Simulation summary

With DFT (PBE), we obtain for the (110) surface of Al2CoCu (space group P4/mmm) (4.0 Å film) a work function Φ of 4.66 eV.
With r2SCAN meta-GGA, we obtain for cubic niobium-tin (remark: doubtful) a density of states N(E) averaged over approximately EF ± 0.4 eV of 0.994 states/eV per atom.
When WS2 (R3m) is measured, the ionisation energy is 5.74 eV (film, 1 layer). Calculations on a freestanding sheet of tungsten disulfide (space group #194) (3 layers) with r2SCAN meta-GGA yield an E_vac − E_VBM of 5.31 eV.
With DFT-LDA, we obtain for a neutral Si-on-Sn antisite defect in SnSi3Ge4 (space group #160) (32-atom cell) a density of states N(E) averaged over approximately EF ± 0.4 eV of 0.057 states/eV per atom.
Experimentally, MnBi2Te4 (R-3m) has an ordered moment of 4.04 μB (for Mn, 10 K, neutron powder diffraction). With DFT-LDA, we obtain for MnBi2Te4 (space group #166) a maximum site-projected spin moment of 4.209 Bohr magnetons.
Calculations on a neutral Sn-on-Si antisite defect (site 2 of 2) in Sn3GeSi2N8 (space group #6) (28-atom cell, from the pure elements) with SevenNet-0 (machine-learned potential) yield a defect formation energy of 3.19 eV.
With HSE06@PBE, we obtain for a (0001) thin film of lithium niobate (about 9 Å thick, with K for the outermost Li) a calculated electronic band gap of 4.08 eV.
With r2SCAN+D3(BJ), we obtain for a neutral Ti-site vacancy in 1T-titanium disulfide (space group #164) (27-atom cell) (remark: doubtful: the cell, or its vacuum, may be too small for this result) an average outward movement of the atoms coordinating the defect site of 0.141 Å and a maximum host-atom displacement of 0.936 Å.
With DFT (PBEsol), we obtain for ZrTiSi2N4O2 (space group P1) an ε(0) of 10.4.
With PET-MAD-S 1.6 (machine-learned potential), we obtain for a neutral Mg-site vacancy (site 1 of 3) in MgPbO2 (space group #99) (24-atom cell, from the pure elements) (remark: doubtful: it includes the strain energy of another functional's geometry) a defect formation energy of 7.51 eV.
Calculations on the Cd5S2Se2Te(100) surface (space group #44) (4.3 Å film) with rev-vdW-DF2 yield a calculated min. direct gap of 2.005 eV.
Calculations on a freestanding sheet of Mo2S3Te (space group #11) (2 layers) with HSE06 hybrid DFT yield a calculated min. direct gap of 1.843 eV.